Computed values

Task: estimate the PBEsol+SOC result for CoNi₄Pt₃ (P4/mmm).
Answer: net spin moment 0.6 μ_B/atom

As measured, FeCo2Ge (Fm-3m) has a saturation moment per atom of 1.425 μB (full-Heusler).
Task: estimate the DFT-LDA result for Heusler FeCo2Ge (Fm-3m).
Answer: net spin moment 1.2 μ_B/atom